Computed values

crystal & symmetry & case & method & remark & result & measured \\
\hline
As4Se3S3 & - & 2D sheet, +4% uniaxial strain along the shortest lattice vector, other dimensions fixed & GLLB-SC & - & effective mass of electrons 0.97 m0 & - \\
tetragonal WAs & I4_1md, tetragonal & - & DFT-PBEsol & - & D(E) averaged from about 0.2 eV below to about 0.2 eV above E_F 0.628 states/eV per atom; mean magnitude of the group velocity on the Fermi surface 4.102 10⁵ m/s; Voigt–Reuss–Hill shear modulus 86.61 GPa; Hill-averaged Young's modulus 229.9 GPa; second-order elastic constant C11 332.7 GPa; second-order elastic constant C12 199.4 GPa & - \\
GeSiO4 & Cmmm & +0.75% uniaxial strain along [100] & PET-MAD-S 1.6+D3(BJ) (machine-learned potential) & - & volume per atom 8.5 A^3/atom & - \\
hexagonal NbW3S4Se4 & P-6m2, hexagonal & - & rev-vdW-DF2 & doubtful & D(E) averaged from about 0.4 eV below to about 0.4 eV above E_F 0.226 states/eV per atom & - \\
orthorhombic GaIn4P5 & Imm2, orthorhombic & uniaxial [001] strain of -3.6%, laterally clamped & HSE06@PBE & - & calculated bandgap energy 1.56 eV & unstrained Ga0.2In0.8P (alloy, F-43m): band gap = 1.54 eV (single crystal, 300 K, direct, absorption) \\
trigonal Ga4PAs3 & P3m1, trigonal & pressurized to 6 GPa & PW91 & - & effective mass of electrons 0.14 m0 & GaP0.25As0.75 (alloy, F-43m): electron mass = 0.15 m_e (5.7e+18 carriers per cm³, 300 K, n-type, reflectivity and Faraday rotation) \\
tetragonal In3Sb2As & I-4m2, tetragonal & - & DFT (LDA) & - & heat of formation -0.12 eV per atom & - \\
monoclinic GeSi5N8 & Pm, monoclinic & (010)-plane biaxial strain: -1% & PET-OMAD-S (machine-learned potential) & - & strain-induced change in total energy 3.381 meV/atom; mean in-plane normal stress in the tension-positive convention -5.065 GPa & - \\
zinc-blende SiGe & F-43m, cubic & - & PBE+rVV10L & - & volume per atom 21.9 A^3/atom & - \\
InGa5P6 & Cm & - & GFN1-xTB (tight binding) & - & minimum optical phonon frequency ω_min at the Γ point (imaginary modes negative) 56.60 cm⁻¹ & - \\
rhombohedral GaInAsSb & R3m, rhombohedral & - & revTPSS & - & D(E) averaged from about 0.2 eV below to about 0.2 eV above E_F 0.096 states/eV per atom & - \\
Sc2LuAlO6 & P-6m2 & at 6 GPa & DFT-r2SCAN & - & change in cell volume -3.104 % & - \\
monoclinic MoWO6 & Pm, monoclinic & uniaxial [010] strain of +2.4%, laterally clamped & rVV10 & - & minimum optical phonon frequency ω_min at the Γ point (imaginary modes negative) 79.68 cm⁻¹ & - \\
TaNbBi2 & Imm2 & - & DFT-PBE & without LO-TO splitting & highest phonon wavenumber at q = 0 (without LO–TO splitting) 200 cm⁻¹ & - \\
Pb2MgH6 & I4/mmm & - & DFT-PBEsol & - & volume per atom 11.8 A^3/atom & - \\
kieserite-type H2CoSeO5 & - & (001)-plane biaxial strain: -2% & PET-OMat-S (machine-learned potential) & - & volume per atom 10.9 A^3/atom & - \\
rhombohedral TiBi2PbO6 & R3, rhombohedral & (0001)-plane biaxial strain: +1% & DFT-PBEsol & - & calculated minimum direct band gap 2.300 eV & - \\
monoclinic Ti2SiGe3 & Cm, monoclinic & - & DFT-PBE & - & D(E) averaged from about 0.2 eV below to about 0.2 eV above E_F 0.568 states/eV per atom & - \\
monoclinic zinc germanium nitride (ZnGeN2) & P2_1/c, monoclinic & (001)-plane biaxial strain: -1.5% & MACE-MPA-0 (machine-learned potential) & - & volume per atom 12.2 A^3/atom & unstrained ZnGeN2 (Pna21): volume = 11.40 Å³/atom (diffraction) \\
Na3Cu5O4 & Cm & -1.6% biaxial strain in the (001) plane & HSEsol & - & calculated minimum direct band gap 2.199 eV & - \\
cubic WHfC2 & Fd-3m, cubic & - & DFT-PBEsol & doubtful: it includes the strain energy of another functional's geometry & ΔE vs. R-3m order 10.11 meV/atom & - \\
WGeSi & I4mm & +0.5% biaxial strain in the (001) plane & revPBE & - & D(E) averaged from about 0.2 eV below to about 0.2 eV above E_F 0.173 states/eV per atom; mean magnitude of the group velocity on the Fermi surface 4.649 10⁵ m/s; strain-induced change in total energy 0.952 meV/atom; mean in-plane normal stress in the tension-positive convention 2.108 GPa & - \\
Ti3VO8 & P63mc & - & DFT-HSE06 & doubtful: the k-points may have missed a band edge, or a crossing of bands & calculated bandgap energy 0.18 eV & - \\
Hf3CoRu2B3 & Amm2 & +2% biaxial strain in the (100) plane & DFT-PBEsol & doubtful: the average over energy may be far from the value at the Fermi level itself, and can even change the other way & D(E) averaged from about 0.2 eV below to about 0.2 eV above E_F 0.241 states/eV per atom & - \\
rhombohedral YScO3 & R3c, rhombohedral & - & DFT-PBE & - & calculated density 4.635 g cm⁻³; nearest-neighbor distance averaged over all atoms 2.108 Å; a-axis lattice constant 5.578 Å; lattice constant c 14.51 Å; average of the 6 shortest interatomic distances from the Y site 2.298 Å & YScO3 (perovskite, Pnma): density = 4.931 g/cm³ (from unit-cell volume) \\
tetragonal PbYPO & P4/mmm, tetragonal & - & DFT-PBE & - & heat of formation -1.18 eV per atom & - \\
GeBi3InTe7 & P3m1 & at 1 GPa & rVV10 & doubtful: the gap is so narrow that the bands may be crossed or inverted & calculated bandgap energy 0.13 eV & - \\
hexagonal Na3Sb & P63/mmc & - & DFT (LDA) & - & calculated bandgap energy 0.51 eV & band gap = 1.1 eV (α) \\
beta-lithium nitride & P6_3/mmc, hexagonal & - & PBEsol+D3(BJ) & - & volume per atom 8.1 A^3/atom & Li3N (P6/mmm): volume = 11.36 Å³/atom (diffraction) \\
monoclinic Zn5Mg2O7 & Cm, monoclinic & (001)-plane biaxial strain: -1.2% & DFT-PBEsol & - & a-axis lattice constant 13.79 Å; cell parameter along the b axis 3.199 Å; lattice constant c 7.945 Å; calculated density 4.945 g cm⁻³; nearest-neighbor distance averaged over all atoms 1.962 Å; shortest O–X distance (X in the first shell) 1.953 Å & - \\
tetragonal Al3Co3Ti2 & P-4m2, tetragonal & (001)-plane biaxial strain: +1.5% & EAM (force field) & doubtful: it relaxed to a cell whose proportions differ from the given one's by over 8% & volume per atom 14.8 A^3/atom & - \\
HfTiBr8 & P2 & - & SevenNet-l3i5+D3(BJ) (machine-learned potential) & without LO-TO splitting & highest phonon wavenumber at q = 0 (without LO–TO splitting) 324 cm⁻¹ & - \\